First-principles data

formula; space group; case; measured; functional; volume per atom [Å3/atom]
ScW2B4; Immm; -; -; r2SCAN meta-GGA; 10.0
Hf2WSb; P4/mmm; -; -; PET-OMat-S (machine-learned potential); 20.1
HfTaNbSi6; P2; -; -; DFT (PBEsol); 14.8
RbCsCd2As2; P-3m1; -; -; SevenNet-l3i5 (machine-learned potential); 35.8
boron nitride; F-43m; -; volume = 5.91 Å³/atom (diffraction); PET-MAD-S 1.6 (machine-learned potential); 5.9
K2BiF6; P-3m1; -; -; DFT (PBEsol); 16.6
MgZn3O4; Cmmm; -1.6% [100] uniaxial strain; -; r2SCAN meta-GGA; 9.6
CuPN2; I-42d; +0.75% uniaxial strain along [110]; -; r2SCAN meta-GGA; 9.6